Simulation summary

| crystal | symmetry | system | method | remark | result | expt. |
|---|---|---|---|---|---|---|
| orthorhombic SrZrO$_3$ | Pnma | Hf dopant on a Sr site, 1 in 8 | HSE06 | - | calculated largest eigenvalue gap in the neighborhood of the Fermi level 5.556 eV; calculated E$_{LUMO}$ − E$_{HOMO}$ 0.000 eV | - |
| Cd3Zn4O7 | Cm | Mn substituting for Zn (site 3 of 4), 1 in 12 | HSE06 | doubtful | calculated largest eigenvalue gap in the neighborhood of the Fermi level 1.041 eV | - |
| gamma-Y$_2$Si$_2$O$_7$ | - | Ti dopant on an Y site, 1 in 8 | DD-r2SCANH | doubtful | calculated largest eigenvalue gap in the neighborhood of the Fermi level 5.652 eV | - |
| Co$_2$S$_{25}$ | P1 | middle pair | LDA | - | calculated largest eigenvalue gap in the neighborhood of the Fermi level 0.397 eV; calculated E$_{LUMO}$ − E$_{HOMO}$ 0.275 eV | - |
| La$_3$NbO$_7$ | C222$_1$ | Sn dopant on a Nb site, 1 in 4 | r2SCAN+D3(BJ) | - | calculated largest eigenvalue gap in the neighborhood of the Fermi level 3.655 eV; calculated E$_{LUMO}$ − E$_{HOMO}$ 0.000 eV | undoped La3NbO7 (phase not stated): band gap 3.9 eV (powder) |
| Sc$_2$S$_3$ | Fddd | C dopant on a S site (site 1 of 2), 1 in 24 | HSE06 | - | calculated largest eigenvalue gap in the neighborhood of the Fermi level 1.820 eV; calculated E$_{LUMO}$ − E$_{HOMO}$ 1.820 eV | undoped Sc2S3 (Fddd): band gap 2.78 eV |
| Ca$_3$UO$_6$ | R$\bar{3}$ | Sc dopant on a Ca site, 1 in 12 | HSE06 | - | calculated largest eigenvalue gap in the neighborhood of the Fermi level 1.957 eV; calculated E$_{LUMO}$ − E$_{HOMO}$ 1.081 eV; net magnetic moment of the simulation cell (spin only) 1 Bohr magnetons; largest single-site spin moment (m$_{max}$) 1.064 Bohr magnetons | - |
| Cs$_2$SeF$_4$Cl$_2$ | I4/m | S dopant on a Cl site, 1 in 8 | PBE0 | doubtful | calculated largest eigenvalue gap in the neighborhood of the Fermi level 2.370 eV | - |
| ordered CdS$_{0.25}$Se$_{0.75}$ | Pm | neutral interstitial Cd, 32-atom cell | r2SCAN | - | calculated largest eigenvalue gap in the neighborhood of the Fermi level 0.522 eV; calculated E$_{LUMO}$ − E$_{HOMO}$ 0.000 eV | - |
| scheelite-type SrMoO$_4$ | - | Pd dopant on a Mo site, 1 in 4 | DD-r2SCANH | - | calculated largest eigenvalue gap in the neighborhood of the Fermi level 3.883 eV; calculated E$_{LUMO}$ − E$_{HOMO}$ 3.883 eV | - |
| BaGa$_4$O$_7$ | Pmn2$_1$ | Al dopant on a Ga site (site 1 of 2), 1 in 16 | AM05 | - | calculated largest eigenvalue gap in the neighborhood of the Fermi level 3.056 eV; calculated E$_{LUMO}$ − E$_{HOMO}$ 3.056 eV | - |
| Hg2ZnS3 | C2 | Cd substituting for Hg, 1 in 8 | DD-RSH-CAM | - | calculated largest eigenvalue gap in the neighborhood of the Fermi level 2.601 eV; calculated E$_{LUMO}$ − E$_{HOMO}$ 2.601 eV | - |
| MgMnVP$_2$O$_8$F$_2$ | P$\bar{1}$ | neutral interstitial vanadium, 30-atom cell | revPBE0 | doubtful | calculated largest eigenvalue gap in the neighborhood of the Fermi level 2.454 eV | - |
| NaSrGaF$_6$ | P312 | neutral F vacancy defect, 27-atom cell | MVS | - | calculated largest eigenvalue gap in the neighborhood of the Fermi level 4.461 eV; calculated E$_{LUMO}$ − E$_{HOMO}$ 1.335 eV | - |
| ordered Ga$_{0.8}$Al$_{0.2}$N | Imm2 | O dopant on a N site (next to 4 Ga), 1 in 25 | TM | - | calculated largest eigenvalue gap in the neighborhood of the Fermi level 1.970 eV; calculated E$_{LUMO}$ − E$_{HOMO}$ 0.000 eV | Ga0.8Al0.2N (alloy, P63mc): optical gap 3.88 eV (film, n-type, on sapphire, from transmission cut-off near 320 nm, nominal composition, optical transmission) |
| InGa$_2$Al$_5$As$_8$ | Cm | Tl dopant on an Al site (site 1 of 5), 1 in 10 | GW (G0W0 from r2SCAN) | - | calculated largest eigenvalue gap in the neighborhood of the Fermi level 1.713 eV; calculated E$_{LUMO}$ − E$_{HOMO}$ 1.713 eV | - |
| NaCa$_2$AgBr$_6$ | R3 | In dopant on a Ca site (site 1 of 2), 1 in 6 | PBEsol | - | calculated largest eigenvalue gap in the neighborhood of the Fermi level 1.802 eV; calculated E$_{LUMO}$ − E$_{HOMO}$ 0.164 eV | - |
| InNbO$_3$ | - | neutral In-on-Nb antisite defect in a sheet, 30-atom cell | HSE06 | - | calculated largest eigenvalue gap in the neighborhood of the Fermi level 1.755 eV; calculated E$_{LUMO}$ − E$_{HOMO}$ 0.094 eV; net magnetic moment of the simulation cell (spin only) 2 Bohr magnetons | - |
| CaBi$_2$ZrO$_6$ | R3 | neutral Bi vacancy defect (site 1 of 2), 30-atom cell | B1WC | - | calculated largest eigenvalue gap in the neighborhood of the Fermi level 1.724 eV; calculated E$_{LUMO}$ − E$_{HOMO}$ 1.248 eV; net magnetic moment of the simulation cell (spin only) 1 Bohr magnetons; largest single-site spin moment (m$_{max}$) 0.297 Bohr magnetons | - |
| K$_5$H$_4$F | Immm | O dopant on a F site, 1 in 5 | HSE06 | - | calculated largest eigenvalue gap in the neighborhood of the Fermi level 2.673 eV; calculated E$_{LUMO}$ − E$_{HOMO}$ 2.020 eV; net magnetic moment of the simulation cell (spin only) 1 Bohr magnetons; largest single-site spin moment (m$_{max}$) 0.949 Bohr magnetons | - |
| ordered Sn$_{0.8}$Ge$_{0.2}$Te | I4 | Au dopant on a Ge site, 1 in 4 | HSE06 | doubtful | calculated largest eigenvalue gap in the neighborhood of the Fermi level 0.598 eV; calculated E$_{LUMO}$ − E$_{HOMO}$ 0.000 eV | - |
| fergusonite YNbO$_4$ | C2/c | In dopant on an Y site, 1 in 4 | HSE06 | - | calculated largest eigenvalue gap in the neighborhood of the Fermi level 4.727 eV; calculated E$_{LUMO}$ − E$_{HOMO}$ 4.727 eV | undoped YNbO4 (C2/c): band gap 4.1 eV (powder, absorption edge and luminescence excitation) |
| ScGeSb$_3$Te$_7$ | P3m1 | neutral Te vacancy defect (site 7 of 7), 36-atom cell | TASK | - | calculated largest eigenvalue gap in the neighborhood of the Fermi level 0.357 eV; calculated E$_{LUMO}$ − E$_{HOMO}$ 0.000 eV | - |
| AgBS$_2$ | R3c | - | LDA | - | calculated largest eigenvalue gap in the neighborhood of the Fermi level 1.841 eV; calculated E$_{LUMO}$ − E$_{HOMO}$ 1.841 eV | - |